DFT results

- MoCp adsorbed on Mo/N-terminated β-Mo2N(001): rev-vdW-DF2 net atoms-in-molecules (AIM) charge of the adsorbate 0.25 e, work-function difference between the surface with and without the adsorbate, one adsorbate per 1.08 nm² -0.25 eV, highest harmonic wavenumber of the adsorbate 3165 1/cm
- amorphous phase of In-Ga-Zn-O with 2:2:1 cation stoichiometry, O atom (bonded to 1 In, 1 Ga and 1 Zn; 3.27 Å from the defect) at interstitial H (charge -1; as a hydroxyl; nearest metals Zn at 2.5 Å, In at 2.7 Å, Zn at 2.7 Å, In at 3.0 Å and Ga at 3.1 Å): HSE06 on r2SCAN geometries (remark: such values missed their lab check; a learned potential made the glass; metals trap two of the electrons, and in HSE06 such forms are almost never as stable as charge +1) oxygen-17 quadrupolar coupling C_Q 3.22 MHz
- gas-phase ion-pair formation e⁻ + nPrSH → C2H5⁺ + CH2SH⁻ + e⁻, parent molecule: 1-propanethiol: PBE0-D3(BJ)//ωB97X-D3(BJ) (remark: not checked against measurements) thermochemical threshold E<sub>th</sub>(0 K) 11.07 eV
- an O vacancy near the interface of Al2O3 on GaN(0001), 1.7 Å into the amorphous Al2O3 from interface 2, the N face, (000-1), of GaN against Al2O3, at a site bonded to 3 Al: r2SCAN meta-GGA (remark: one site in one model; the defect moves or rebonds away from this site; a lower structure may be missing; the same calculation in HSE06 missed its lab check) effective U for charge state +1 -0.78 eV
- Ir (iridium) (space group Fm-3m, #225), 1/2⟨110⟩ edge dislocation, b = 1/2⟨110⟩, line direction ⟨112⟩, slip plane (111), periodic dislocation dipole, core separation 24 Å: GGA-PBEsol (remark: not checked against measurements) minimum relative change in atomic Voronoi volume at the dislocation core, relative to bulk -3.4 %, maximum Voronoi volumetric strain of an atom in the core, relative to bulk 8.4 %, width of the edge displacement-difference profile between 25% and 75% of full slip 9.5 Å
- short-circuited Ag(111)/Pca2_1-HfO<sub>2</sub>(001)/Ag(111) heterostructure, 8 cation planes thick, fcc Ag strained to fit the film, abrupt single-domain model, polarization counted from cubic fluorite, planes counted from the interface that the polarization points away from: r2SCAN+rVV10 (remark: not checked against measurements) N(E<sub>F</sub>) in cation plane 7 0.0030 per eV per cation, N(E<sub>F</sub>) in cation plane 8 0.069 per eV per cation
- the reaction MoO2(CH3)Cl* + H* → MoO2Cl* + CH4* on Mo(321): rev-vdW-DF2 (remark: this method missed its lab check; the saddle is only one stage's, and another may be higher; DFT didn't follow the whole path) E<sub>a</sub> relative to separately adsorbed reactants 1.26 eV
- gas-phase dissociative electron attachment e⁻ + dmap → CH2NMe2⁻ + MeCHO, parent molecule: 1-dimethylamino-2-propoxyl radical: B2GP-PLYP-D3(BJ)//ωB97X-D3(BJ) (remark: not checked against measurements) thermochemical threshold E<sub>th</sub>(0 K) 0.18 eV
- aqueous-phase water attack that cleaves the Si-C bond of a low-k carbon-doped oxide model (the Si(OH)<sub>2</sub>F-CH<sub>3</sub> cluster), 3 additional explicit water molecules, pure water, direct pathway without an adduct: ωB97M-V/C-PCM//B3LYP-D4 (remark: this method missed its lab check) ΔG(separated reactants → reactant complex) at 25 °C 6.8 kJ/mol, Gibbs energy of the transition state relative to the separated reactants (Si-O forms, Si-C breaks and 3 H transfers, 25 °C) 190.6 kJ/mol, relative free energy of the product complex (PC) at 25 °C, with the sum of the isolated reactants set to zero -73.6 kJ/mol
- alpha-quartz silica (space group P3<sub>2</sub>21, #154), Si<sub>i</sub>, charge state +1, total spin 1/2, approximate point group C1: HSE06 hybrid DFT (remark: the state is in doubt) total spin-up minus spin-down population of the O atoms 0.28 electrons, total spin-up minus spin-down population of the Si atoms 0.72 electrons
- β-Si3N4(0001) with 6.0 NH2 and 6.0 NH per nm², Ti atom (in C6H23HfN6Ti; bonded to 5 N) of the adsorbed product of the step Hf-N-H* + Ti(NMe2)4 → Hf-N-Ti(NMe2)3* + HNMe2 (earlier: HfCl4 binds at N-H and loses Cl as HCl, then NH3 replaces the grafted group's Cl with NH2, releasing HCl (three times)), coverage 0.67 per nm²: HSE06 ΔSCF on r2SCAN+rVV10 geometries (remark: not checked against measurements; the product may have lower forms; less sure for a transition metal in a compound) core-level Ti 2p3/2 binding-energy shift (relative to Ti bonded to 4 N in gaseous Ti(NMe2)4) -1.51 eV
- Al-doped rutile TiO<sub>2</sub> with 2 Al replacing Ti and 1 O vacancy per 16 formula units, epitaxial (101) film at 50% of the coherent strain on MoO<sub>2</sub>, lowest in energy of the configurations tested, P1, referred to ideal rutile axes: PBEsol on r2SCAN+rVV10 geometries (remark: not checked against measurements; the rutile cell can't hold a distortion that may lower it; for one orientation of the dopants) a-axis Born effective charge averaged over the Al atoms 3.86 e, average Born effective charge of Al along the b axis 3.94 e, mean Z*<sub>cc</sub>(Al) 3.51 e, a-axis Born effective charge averaged over the Ti atoms 5.17 e, average Born effective charge of Ti along the b axis 5.35 e, mean Z*<sub>cc</sub>(Ti) 6.99 e
- (0001)-cut slab of B4 (wurtzite, P63mc) GaN with 4 cationic layers and vacuum on both sides, bare, faces named by its polarization as cut: r2SCAN+rVV10 (remark: not checked against measurements; the film left that phase as it relaxed, and what it became depends on the search; the k-mesh can miss a band edge) ionization energy (IE) of the surface toward which the polarization points 5.55 eV, ionization potential (IP) of the negative polar face 5.54 eV, EA (positive polar face) 2.79 eV, P− surface electron affinity 2.78 eV, calculated E<sub>gap</sub> (counting any surface states) 2.76 eV
- transition state in the aqueous oxidation of the Ge-Si bond of GeH2(SiH3)-SiH3 (a cluster model of SiGe) by H2O2 with HCl, 3 further explicit waters, etchant at 1 mol/L, its parts already together, one-step oxidation; at this point: Ge-O forms, Si-O forms, Ge-Si breaks, O-O breaks and H transfer: ωB97M-V/SMD//B3LYP-D4 Wiberg bond index (WBI) for the Ge-Si bond to the departing group 0.76, q<sub>IAO</sub>(central Ge) 0.10 e, IAO-derived partial atomic charge on the Si being displaced 0.56 e, bond order (Wiberg) of the nascent Ge–O bond 0.16
- BiAuLi<sub>2</sub> (space group F-43m, #216), geometry optimized at the r²SCAN level: r2SCAN with spin–orbit coupling (remark: the lattice has imaginary phonons at 295 K in one or more functionals) mean Fermi velocity v<sub>F</sub> 7.98 ×10⁵ m/s
- low-density a-InGaZnO<sub>4</sub> (ρ = 5.53 g/cm³), Zn atom (bonded to 4 O at 1.93 to 2.14 Å), pristine, quenched model 5: LAK on r2SCAN geometries (remark: such values missed their lab check; a learned potential made the glass) ⁶⁷Zn C_Q 17.5 MHz
- antipolar o-ZrO<sub>2</sub> (001) film (Pbca, freestanding, 6 cation layers thick), clean surfaces, biaxial strain ε = -1.5%, indices of the 10.1 × 5.3 × 5.1 Å bulk cell: r2SCAN+rVV10 (remark: this method missed its lab check) interlayer relaxation between cation layers 1 and 2 relative to the bulk (numbered from the surface, averaged over both faces) -1.3 %, interlayer relaxation between cation layers 2 and 3 relative to the bulk (numbered from the surface, averaged over both faces) 0.1 %, interlayer relaxation between cation layers 3 and 4 relative to the bulk (numbered from the surface, averaged over both faces) -0.1 %
- CH<sub>3</sub>CH(CH<sub>3</sub>)NCHCHNC(CH<sub>3</sub>)CH<sub>3</sub>(ads) → CH<sub>3</sub>CH(CH<sub>3</sub>)NCHCHNC(CH<sub>2</sub>)CH<sub>3</sub>(ads) + H(ads) on NiSi(111) with mixed Ni/Si termination: harmonic transition-state theory on RPBE//rev-vdW-DF2 base-10 logarithm of the per-site reverse rate constant in s⁻¹ at 300 °C and unit coverages -0.3
- H_i in a-In-Zn-O (In:Zn = 5:1), charge: -1, geometry: hydroxyl, O–Zn: 1.99 Å, O–In: 2.20 Å, H to next O: 1.87 Å: r2SCAN meta-GGA (remark: a learned potential made the glass; this method's wavenumbers just missed their lab check) ν_O-H (harmonic) 3391 1/cm, O–H bond distance 0.981 Å, QTAIM charge of H 0.58 e
- C (carbon) (space group Fd-3m, #227), Sb<sub>C</sub>, electrically neutral, paramagnetic with 1 unpaired e⁻: GGA-PBEsol (remark: rough, as its electronic state depends on the k-points) d(Sb–C) for the 4 closest C atoms 1.89 Å
- bare RuAl(110), Co atom (in C10H9Co2O4; bonded to 4 C and Co, and to 2 Al and 2 Ru of the surface) of reacted dicobalt hexacarbonyl tert-butylacetylene (split into C10H9Co2O4 (on Al and Ru), 2 × CO (on Ru) and H (on Ru)), coverage 1.00 per nm²: r2SCAN ΔSCF on r2SCAN+rVV10 geometries (remark: not checked against measurements; other products may be lower; less sure for a transition metal in a compound) core-level Co 2p3/2 binding-energy shift (relative to Co bonded to 5 C and Co in gaseous CCTBA, after adding the adsorbate-free surface's work function) -3.11 eV, initial-state part of the Co 2p3/2 shift (relative to Co bonded to 5 C and Co in gaseous CCTBA, after adding the adsorbate-free surface's work function) -0.99 eV, final-state (screening) part of the Co 2p3/2 shift (relative to Co bonded to 5 C and Co in gaseous CCTBA, after adding the adsorbate-free surface's work function) -2.12 eV
- gas-phase dissociation BBr3(PMe3) → BBr2(PMe3) + Br: B2GP-PLYP-D3(BJ)//ωB97X-D3(BJ) (remark: not checked against measurements) BDE(0 K) 3.92 eV
- Si (silicon) (space group Fd-3m, #227), interstitial Li at the extrinsic stacking fault on (111), charge state +1: PBEsol on rescaled r2SCAN geometries (VASP) (remark: not checked against measurements) minimum segregation energy over sites in or beside the fault (negative for attraction) -0.143 eV
- the reaction cyclo[CH(SiCl3)CHCHCHCH]* → (Cp)* + SiCl3* on Ni-terminated δ-Ni2Si(100) (axes b < a < c): harmonic transition-state theory on r2SCAN+rVV10//rev-vdW-DF2 (remark: the same calculation in rev-vdW-DF2 missed its lab check on barriers) log10 of the forward rate coefficient in s⁻¹ at 200 °C -0.6, log10 of the forward rate coefficient in s⁻¹ at 300 °C 2.0, log10 of the forward rate coefficient in s⁻¹ at 400 °C 3.8, base-10 logarithm of the per-site reverse rate constant in s⁻¹ at 300 °C and unit coverages -6.0, log10 of the reactive sticking coefficient at 300 °C 0.0
- Cu (space group Fm-3m), Ti-B pair (Ti on Cu's site and interstitial B), 108-site supercell, 2.59 Å apart, sharing 3 host neighbours, B beside 6 Cu: r2SCAN meta-GGA shortest B-Cu interatomic distance 1.93 Å
- aminated monoclinic HfO<sub>2</sub>(001), with 3.8 bridging NH<sub>2</sub> and 3.8 bridging OH per nm², etch step *Hf + *OH + HCl(g) + H2O(g) → *Hf-Cl + H2O(g) + H2O(g) (HCl turning OH into H2O, with H2O as the proton's relay), 1.06 nm^2 surface supercell: RPBE//r2SCAN+rVV10 (remark: not checked against measurements; other bonds change too; the surface is metastable, as it has a lower form) reaction energy from the separated reactants to the separated products 0.46 eV, final-state energy before desorption, relative to the separated reactants -0.72 eV, energy required to desorb both product molecules into the gas phase 1.18 eV
- zinc-blende ZnTe: HSE06 (partly with r2SCAN force constants) + Boltzmann transport (3- and 4-phonon and isotope scattering) (remark: well above measurements, though those samples conduct poorly) lattice thermal conductivity κ<sub>L</sub> at 200 K 29.3 W/m·K, lattice thermal conductivity κ<sub>L</sub> at 300 K 17.9 W/m·K, lattice thermal conductivity κ<sub>L</sub> at 400 K 12.5 W/m·K, lattice thermal conductivity κ<sub>L</sub> at 600 K 7.40 W/m·K [experiment: thermal conductivity = 18 W/(m K) (300 K)]
- gaseous SbH2(SiMe3)⁻, doublet, anion of: dihydrido(trimethylsilyl)antimony: ωB97X-D3(BJ) (remark: the ion is at best metastable) center–ligand internuclear distance R(Sb–H) 1.895 Å, Sb-Si internuclear distance 2.502 Å, θ(H–Sb–H) 136 °, smallest H–Sb–Si bond angle 82 °, widest angle at antimony between Sb–H and Sb–Si bonds 83 °
- reaction RuCp(CO)* → Ru(Cp)* + CO* on Ru(10-15): rev-vdW-DF2 (remark: this method missed its lab check) E<sub>a</sub> from the adsorbed reactant 0.28 eV
- Al-doped rutile TiO<sub>2</sub> with 2 Al replacing Ti and 1 O vacancy per 8 formula units, pseudomorphic (001) film on RuO<sub>2</sub>, lowest-energy arrangement identified, monoclinic Cm, parent rutile axes, a ≤ b: GGA-PBEsol (remark: the same calculation in PBEsol on the r2SCAN+rVV10 structure missed its lab check) ε<sub>∞</sub>,aa 5.65, high-frequency dielectric constant along b 5.65, c-axis electronic dielectric constant 6.50
- Ta(CH<sub>3</sub>)<sub>2</sub>* → Ta(CH<sub>2</sub>)(CH<sub>3</sub>)* + H* on the Al-terminated Al<sub>3</sub>Ta(110) surface: r2SCAN+rVV10//rev-vdW-DF2 (remark: the same calculation in rev-vdW-DF2 missed its lab check; the barrier may be too low, as DFT didn't follow the whole path) E<sub>a</sub> from the adsorbed reactant 0.59 eV
- conversion of adsorbed ScCl3 and adsorbed AlCl2 into adsorbed AlCl3 and adsorbed ScCl2 on Al/Sc-terminated Al3Sc(111): r2SCAN+rVV10//rev-vdW-DF2 (remark: this method puts whole depositions too far uphill) energy of reaction with all species adsorbed separately 0.92 eV